{"compound": "CoPdCu", "space_group": "P-3m1", "system": "+1.5% biaxial strain in the (0001) plane", "method": "DFT (PBEsol)", "remark": "doubtful", "strain normal to the (0001) plane [%]": -1.151}
{"compound": "CdHg6Se3Te4", "space_group": "R3m", "method": "DFT (r2SCAN)", "density [g/cm³]": 7.429, "mean distance to the nearest neighbour [Å]": 2.756, "lattice constant a [Å]": 4.537, "lattice constant c [Å]": 77.63, "mean distance from the Hg site to its 4 nearest neighbours [Å]": 2.772}
{"compound": "NiSi4Ti2Zr", "space_group": "Pm, no. 6", "method": "DFT (PBE)", "lattice constant a [Å]": 5.131, "lattice constant b [Å]": 3.707, "lattice constant c [Å]": 6.338, "density [g/cm³]": 4.963, "mean distance to the nearest neighbour [Å]": 2.469, "β of the conventional cell [°]": 96.43}
{"compound": "TaPbS2", "space_group": "P63/mmc", "method": "r2SCAN+rVV10", "density of states within about 0.2 eV of the Fermi level [states/eV per atom]": 0.306}
{"compound": "tetradymite-type Sb2SeTe2", "method": "PBE+D3(BJ)", "remark": "without LO-TO splitting", "highest zone-center phonon frequency [cm⁻¹]": 180, "experiment": "highest zone-centre phonon 168 cm⁻¹ (rhombohedral tetradymite-type, 300 K, polarised micro-Raman)"}
{"compound": "ZrSnO4", "space_group": "Cmmm", "system": "-3% biaxial strain in the (010) plane", "method": "DFT (PBEsol)", "energy relative to the unstrained cell [meV/atom]": 43.16}
{"compound": "CuMo2Ru", "space_group": "P4mm, no. 99", "method": "DFT (PBE)", "calculated band gap [eV]": 0.00}
{"compound": "CHfSiV", "space_group": "R3m, no. 160", "method": "PET-OMat-S (machine-learned potential)", "shear modulus (Hill average) [GPa]": 53.20, "Young's modulus (Hill average) [GPa]": 143.9, "elastic constant C11 [GPa]": 245.7, "elastic constant C12 [GPa]": 105.2, "elastic constant C13 [GPa]": 125.5, "elastic constant C33 [GPa]": 263.4}
{"compound": "wurtzite AsGa", "space_group": "P6_3mc, no. 186", "method": "PBEsol+D3(BJ)", "shear modulus (Hill average) [GPa]": 41.82, "Young's modulus (Hill average) [GPa]": 106.1, "elastic constant C11 [GPa]": 138.3, "elastic constant C12 [GPa]": 52.77, "elastic constant C13 [GPa]": 35.99, "experiment": "AsGa (F-43m): shear modulus 46.6 GPa, Young's modulus 117 GPa"}
{"compound": "HfGeW2O10", "space_group": "Pmm2", "system": "-1% biaxial strain in the (001) plane", "method": "DFT (PBEsol)", "remark": "doubtful", "energy relative to the unstrained cell [meV/atom]": 3.939}
{"compound": "ordered Cd0.5Zn0.5O", "space_group": "R3m, no. 160", "system": "+2% biaxial strain in the (0001) plane, other dimensions held", "method": "DFT (PBEsol)", "calculated band gap [eV]": 0.00}
{"compound": "trigonal Te", "space_group": "P3121", "system": "+1% biaxial strain in the (0001) plane", "method": "PBE+D4", "volume [Å³ per atom]": 33.1, "experiment": "unstrained Te (P3121): volume 33.94 Å³/atom (diffraction)"}
{"compound": "Al3GaO6", "space_group": "R-3", "system": "R-3 order with 29% unlike pairs", "method": "PBE+D3(BJ)", "remark": "doubtful: it includes the strain energy of another functional's geometry", "energy relative to the R3 order [meV/atom]": 1.742}
{"compound": "Al2Cr", "space_group": "P6/mmm, no. 191", "method": "SCAN", "density of states within about 0.2 eV of the Fermi level [states/eV per atom]": 0.604, "mean Fermi velocity [10⁵ m/s]": 2.546}
{"compound": "O2V", "space_group": "I4/mmm, no. 139", "system": "-0.5% biaxial strain in the (100) plane", "method": "DFT (r2SCAN)", "density of states within about 0.4 eV of the Fermi level [states/eV per atom]": 0.316, "spin polarisation near the Fermi level [%]": 97.61, "largest spin moment on one atom [μB]": 1.047, "energy relative to the unstrained cell [meV/atom]": 0.073, "mean in-plane stress, positive in tension [GPa]": -0.144}
{"compound": "HfO4Sn", "space_group": "P-4m2, no. 115", "method": "hybrid DFT (HSE06)", "calculated band gap [eV]": 3.35}
{"compound": "Ca2O6SiTi", "space_group": "P4/mmm, no. 123", "system": "-0.5% uniaxial strain along [110]", "method": "DFT (PBEsol)", "mean transverse strain [%]": 0.112}
{"compound": "AlB2-type B2Ho", "system": "-1% biaxial strain in the (0001) plane", "method": "DFT (PBE)", "strain normal to the (0001) plane [%]": 0.421}
{"compound": "O7Sc2Sn2", "space_group": "Fd-3m, no. 227", "method": "MACE-MPA-0 (machine-learned potential)", "lowest optical phonon at the zone centre (negative if imaginary) [cm⁻¹]": 32.03}
{"compound": "ordered Ba0.5Sr0.5HfO3", "space_group": "P4/mmm, no. 123", "system": "+1.2% shear strain between [110] and [001]", "method": "SCAN", "remark": "doubtful: the result may have an error that comes from the set-up or the analysis", "mean electron effective mass [electron masses]": 0.50}
{"compound": "O3-NaO2Rh", "system": "+1.5% biaxial strain in the (0001) plane, other dimensions held", "method": "DFT (PBEsol)", "lowest optical phonon at the zone centre (negative if imaginary) [cm⁻¹]": 161.1, "mean electronic relative permittivity": 6.979, "long-wavelength refractive index (mean over directions)": 2.642}
{"compound": "ordered In0.5Al0.5As", "space_group": "F-43m, no. 216", "method": "PBE+D3(BJ)", "volume [Å³ per atom]": 25.9}
{"compound": "face-centered cubic Nb", "method": "DFT (PBE)", "density of states within about 0.2 eV of the Fermi level [states/eV per atom]": 1.503, "mean Fermi velocity [10⁵ m/s]": 4.995}
{"compound": "beta-Li2O4S", "space_group": "P2_1/c, no. 14", "method": "DFT (r2SCAN)", "lattice constant a [Å]": 8.446, "lattice constant b [Å]": 4.945, "lattice constant c [Å]": 8.213, "density [g/cm³]": 2.235, "mean distance to the nearest neighbour [Å]": 1.604, "β of the conventional cell [°]": 107.7, "experiment": "a = 8.474 Å (diffraction, on the paper's own axes), density 2221 kg/m³"}